Experiment gives Ca12Al14O33 (C12A7 cage structure, I-43d) an optical gap of 5.0 eV (approximate value). Within PBE0, Ca12Al14O33 in I-4 (on the r2SCAN structure) is found to have a calculated Eg (direct) of 3.91 eV.

ErSi in Cmcm, #63 was studied in revPBE+D3, where its E_form equals -0.93 eV per atom.

When TbMnO3 (Pnma) is measured, the highest zone-centre phonon is 612.2 cm⁻¹ (powder, polarized micro-Raman at room temperature). Within DFT-HSE06, orthorhombic TbMnO3 (remark: without LO-TO splitting) is found to have a highest Γ-point phonon frequency of 678 1/cm.

Within RPBE, La3LuSe6 in Pnnm, #58 is found to have an E_form of -1.92 eV per atom.

In the lab, OsB2 (Pmmn) shows a bulk modulus of 343 GPa (equation of state). orthorhombic OsB2 was studied in DFT-r2SCAN, where its bulk elastic modulus equals 324 GPa.

Measurements on CuI (F-43m) find a zone-centre TO phonon of 16.5 meV. zinc-blende CuI was studied in SCAN, where its zone-center transverse-optic mode frequency ωTO equals 125 1/cm.

Within DFT-PBEsol, terbium iron garnet (Tb3Fe5O12) is found to have an elastic tensor component C33 of 258 GPa, an elastic tensor component C44 of 68.6 GPa and an elastic tensor component C66 of 68.6 GPa.

Within revPBE+D3, ordered scheelite-type Bi3FeMo2O12 (remark: D3 may have made this false) is found to have an ion-clamped dielectric constant of 6.24.

Within BLYP, Cr2SiO4 in Fddd, #70 (remark: in its own antiferromagnetic order) is found to have a net magnetization of 0.00 μB per atom.

In experiments on Ba2CoWO6 (Fm-3m), the optical gap is 2.6 eV (single crystal, surface photovoltage at room temperature). Ba2CoWO6 in Fm-3m, #225 was studied in HSE06+D3, where its calculated band gap Eg equals 3.30 eV.

Within optB86b-vdW, CaZnOS in P6_3mc, #186 is found to have a V/N of 17.2 A^3/atom.

As measured, NaNO2 (Imm2) has a highest zone-centre phonon of 1320 cm⁻¹ (ferroelectric, 298 K, A1 internal mode nu1, only TO modes listed). NaNO2 in Imm2, #44 was studied in optB88-vdW (remark: without LO-TO splitting), where its highest Γ-point phonon frequency equals 1297 1/cm.

In the lab, Bi2Se3 (R-3m) shows a Debye temperature of 182 K (0 K). Within optB88-vdW, paraguanajuatite (Bi2Se3) is found to have a longitudinal sound velocity of 2.87 km/s, a transverse speed of sound of 1.66 km/s and a Debye temperature θD of 172 K.

spinel CdIn2O4 was studied in DFT-HSE06, where its calculated band gap Eg equals 2.54 eV.

CsCl-type TmCd in Pm-3m was studied in vdW-DF3-opt2, where its elastic tensor component C33 equals 85.5 GPa, its elastic tensor component C44 equals 48.0 GPa and its elastic tensor component C66 equals 48.0 GPa.

Ag7AsS6 in P213 (on the r2SCAN structure) was studied in CAM-B3LYP, where its calculated band gap Eg equals 4.17 eV.